compound  symmetry  case  measured  functional  remark  calculated band gap [eV]
Ga3ScO6  R-3  -  -  GW (G₀W₀@HSE06)  -  5.12
hexagonal SrCo$_2$Al$_9$  P6/mmm  -  band gap 0 eV (a metal, no gap)  HSE06  -  0.00
monoclinic Y$_{10}$PN  P2/m  +1% isotropic strain within the (001) plane  -  HSE06  -  0.00
triclinic GaPOS$_3$  P1  [001] axis strained uniaxially by +2.4%  -  GW (G₀W₀@HSE06)  -  5.23
hexagonal ScRh$_3$B$_2$  P6/mmm  -  -  HSE06  -  0.00
Hf2ScN  P63/mmc  -  -  PBEsol  -  0.00
rock-salt baria  -  (110) in-plane biaxial strain of +1%, no out-of-plane cell relaxation  unstrained BaO (NaCl structure, Fm-3m): band gap 3.98 eV (2 K, direct, at X)  PBEsol  -  1.91
tetragonal Cs$_2$PbCl$_2$At$_2$  I4/mmm  at a pressure of 1.5 GPa  -  HSE06  -  2.90
Ba2SrMg2P4  C2/m  -  -  HSE06  -  0.82
Hf₂SSeTe₂  P3m1  -  -  r2SCAN+rVV10  doubtful: so small a gap may close between the k-points  0.02
tetragonal aluminum monophosphide  P4$_2$/mnm  -  AlP (F-43m): band gap 2.45 eV (300 K)  HSE06  -  2.51
Na2CuAg3Cl6  C2  -3.6% biaxial strain in the (100) plane  -  ωB97X  -  7.45